Simulation summary

With r²SCAN, we obtain for ZrCuNaS3 (Cmcm) a mean atomic volume of 19.5 Å³/atom.
With GGA-PBEsol, we obtain for Ba3WO6 (Fm-3m) (at 10 GPa) a mean atomic volume of 15.8 Å³/atom.
With GGA-PBEsol, we obtain for FeZn6 (Fm-3m) (+2% biaxial strain in the (111) plane) a mean atomic volume of 14.5 Å³/atom.
Calculations on VNb3Se10 (Pm) with BEEF-vdW yield a mean atomic volume of 28.4 Å³/atom.
With PET-OMAD-S (machine-learned potential), we obtain for LuYH2O2S2 (Pm) a mean atomic volume of 14.7 Å³/atom.
With PET-OMat-S+D3(BJ) (machine-learned potential), we obtain for BiSe2 (P-1) (at 4 GPa) a mean atomic volume of 25.3 Å³/atom.
Calculations on BiBaPO6 (P312) with HSE yield a mean atomic volume of 14.5 Å³/atom.
With MEAM (force field), we obtain for B19 PtV (+3.6% uniaxial strain along [100]) a mean atomic volume of 14.3 Å³/atom. Measurements on unstrained PtV (P4/mmm) find a volume of 14.08 Å³/atom (diffraction).
With GGA-PBEsol, we obtain for PtCo2W (I4/mmm) (at 5 GPa) a mean atomic volume of 12.5 Å³/atom.
With MACE-MPA-0 (machine-learned potential), we obtain for Zn4KAs3 (P4/mmm) a mean atomic volume of 22.7 Å³/atom.
With r²SCAN, we obtain for Sc3PBi2 (P-3m1) a mean atomic volume of 24.1 Å³/atom.
Calculations on PbH3Cl (Cmc2_1) (at 1 GPa) with rev-vdW-DF2 yield a mean atomic volume of 16.6 Å³/atom.
With LDA, we obtain for monoclinic GaTe (C2/m) a mean atomic volume of 28.4 Å³/atom. As measured, it has a volume of 29.94 Å³/atom (diffraction).
Calculations on As3Cl14Br (I4/m) with r²SCAN yield a mean atomic volume of 27.7 Å³/atom.
With rVV10, we obtain for AgH4C2N3O2 (P2_1/c) a mean atomic volume of 10.9 Å³/atom.
Calculations on Si3GeSn2 (P3m1) with r²SCAN yield a mean atomic volume of 25.0 Å³/atom.
Calculations on fcc Al with EAM (force field) yield a mean atomic volume of 16.6 Å³/atom. When it is measured, the volume is 16.41 Å³/atom (diffraction).
With PET-OMAD-S (machine-learned potential), we obtain for InZnSr (C2/m) a mean atomic volume of 25.6 Å³/atom.
With r²SCAN, we obtain for ZnHg2Be2Te5 (I-4m2) a mean atomic volume of 28.6 Å³/atom.
Calculations on ReRb3H6 (Fm-3m) with r²SCAN yield a mean atomic volume of 17.5 Å³/atom.
With SevenNet-l3i5 (machine-learned potential), we obtain for Ti4K2O9 (C2/m) (at 12 GPa) a mean atomic volume of 12.0 Å³/atom.
With SevenNet-0 (machine-learned potential), we obtain for Ni3Ti5 (P4/mmm) (+2.4% biaxial strain in the (001) plane) a mean atomic volume of 14.3 Å³/atom.
With r²SCAN, we obtain for In6AuAg2Ni3Pd3 (R3) a mean atomic volume of 18.0 Å³/atom.
With GGA-PBEsol, we obtain for NiCo4Ir (P3m1) a mean atomic volume of 11.3 Å³/atom.